DFT results

With r2SCAN meta-GGA, we obtain for a neutral H interstitial defect in Ca₂RhPd [Fm-3m, no. 225] (supercell size: 32 atoms) an electronic DOS in a window of about ±0.4 eV centered on the Fermi energy of 0.380 states/eV per atom. With v2-sregTM, we obtain for Y3CuAl3Si2 [P31m] an electronic DOS in a window of about ±0.4 eV centered on the Fermi energy of 0.412 states/eV per atom. As measured, Sr4Fe4O11 (Cmmm) has an ordered moment of 3.55 μB (for Fe, the largest, as the other Fe site stays paramagnetic). Calculations on Sr₄Fe₄O₁₁ [Cmmm, no. 65] with HSE06 hybrid DFT (remark: not the ground state) yield an electronic DOS in a window of about ±0.4 eV centered on the Fermi energy of 0.002 states/eV per atom and a max. atomic spin moment ms of 4.093 Bohr magnetons. Calculations on Sc₄BiSe₃ [Fmmm, no. 69] with MS-PBEl yield an electronic DOS in a window of about ±0.4 eV centered on the Fermi energy of 0.525 states/eV per atom. Calculations on Ta7Ru6B8 [P6/m] with HSE06 hybrid DFT yield an electronic DOS in a window of about ±0.4 eV centered on the Fermi energy of 0.272 states/eV per atom. With AM05, we obtain for Ta5Nb3C8 [P4/mmm] an electronic DOS in a window of about ±0.4 eV centered on the Fermi energy of 0.336 states/eV per atom. With r2SCAN meta-GGA, we obtain for the neutral K self-interstitial in antifluorite potassium hexabromoiridate (supercell size: 36 atoms) an electronic DOS in a window of about ±0.4 eV centered on the Fermi energy of 0.692 states/eV per atom. Calculations on a neutral Au vacancy (site 4 of 7) in Au14CuGe [Amm2] (32-atom cell) with DFT-LDA yield an electronic DOS in a window of about ±0.4 eV centered on the Fermi energy of 0.334 states/eV per atom. Calculations on a neutral Pt vacancy defect in TiFePt₂ [P4/mmm, no. 123] (supercell size: 32 atoms) with DFT (PBEsol) (remark: doubtful) yield an electronic DOS in a window of about ±0.4 eV centered on the Fermi energy of 0.601 states/eV per atom, a DOS spin polarization near EF of -71.08 %, a net spin magnetization integrated over the cell of 14.93 Bohr magnetons and a max. atomic spin moment ms of 2.338 Bohr magnetons. Calculations on Sc2Rh4TlAl [P4/mmm] with HSE06 hybrid DFT yield an electronic DOS in a window of about ±0.4 eV centered on the Fermi energy of 0.183 states/eV per atom. With DFT-LDA, we obtain for NiCu7Zn4 [P-1] an electronic DOS in a window of about ±0.4 eV centered on the Fermi energy of 0.331 states/eV per atom. With rev-vdW-DF2, we obtain for an Al-on-Sn substitution (next to 6 Nb and 6 Sn) in Nb₃TiC₂Sn₂ [P3m1, no. 156] (substituted fraction x = 1/8) an electronic DOS in a window of about ±0.4 eV centered on the Fermi energy of 0.525 states/eV per atom. With HSE06 hybrid DFT, we obtain for a neutral P vacancy defect (site 2 of 3) in La₆P₅S [C2/m, no. 12] (supercell size: 36 atoms) an electronic DOS in a window of about ±0.4 eV centered on the Fermi energy of 0.265 states/eV per atom. With r2SCAN meta-GGA, we obtain for a neutral Ni vacancy defect (site 3 of 5) in MnFeNi₁₄ [P4/mmm, no. 123] (supercell size: 32 atoms) an electronic DOS in a window of about ±0.4 eV centered on the Fermi energy of 0.933 states/eV per atom, a DOS spin polarization near EF of -68.09 %, a net spin magnetization integrated over the cell of 32.77 Bohr magnetons and a max. atomic spin moment ms of 3.612 Bohr magnetons. Calculations on a Cl-on-F substitution in SrMoF₆ [Fm-3m, no. 225] (substituted fraction x = 1/24) with HSE06 hybrid DFT yield an electronic DOS in a window of about ±0.4 eV centered on the Fermi energy of 0.000 states/eV per atom, a net spin magnetization integrated over the cell of 8 Bohr magnetons and a max. atomic spin moment ms of 1.284 Bohr magnetons. Calculations on a Br-on-Te substitution in Zr₂BTe [P6₃/mmc, no. 194] (doped with 12.5% bromine) with DFT (PBEsol) yield an electronic DOS in a window of about ±0.4 eV centered on the Fermi energy of 0.440 states/eV per atom. With HSE06 hybrid DFT, we obtain for a Pb-on-Al substitution (site 3 of 3) in RuAl₆ [Cmcm, no. 63] (substituted fraction x = 1/24) an electronic DOS in a window of about ±0.4 eV centered on the Fermi energy of 0.236 states/eV per atom. With DFT (PBEsol), we obtain for Co₂HfSi₂ [I4/mmm, no. 139] an electronic DOS in a window of about ±0.4 eV centered on the Fermi energy of 0.549 states/eV per atom. With r2SCAN meta-GGA, we obtain for Y2Fe3RuAs2P2 [C2] an electronic DOS in a window of about ±0.4 eV centered on the Fermi energy of 0.443 states/eV per atom and an E_mix (ref. YRu₂AsP and YFe₂AsP, both I4mm) of 16.88 meV atom⁻¹. With r²SCAN+rVV10+SOC, we obtain for a Zn-on-In substitution in Hf₅NbIn₂ [C2/m, no. 12] (substituted fraction x = 1/8) an electronic DOS in a window of about ±0.4 eV centered on the Fermi energy of 0.839 states/eV per atom. Calculations on Sn₂Si₇C₃ [Cm, no. 8] with HSE06 hybrid DFT yield an electronic DOS in a window of about ±0.4 eV centered on the Fermi energy of 0.119 states/eV per atom. With DFT (PBEsol), we obtain for a Mo-on-Ir substitution (site 2 of 2) in TaIr [Pmma, no. 51] (substituted fraction x = 1/12) (remark: doubtful: the cell, or its vacuum, may be too small for this result) an electronic DOS in a window of about ±0.4 eV centered on the Fermi energy of 0.740 states/eV per atom. Calculations on Al₂Mo₅ [R-3m, no. 166] with HSE06 hybrid DFT yield an electronic DOS in a window of about ±0.4 eV centered on the Fermi energy of 0.565 states/eV per atom. Calculations on Be₂Nb₃ [P4/mbm, no. 127] with HSE12 yield an electronic DOS in a window of about ±0.4 eV centered on the Fermi energy of 0.691 states/eV per atom.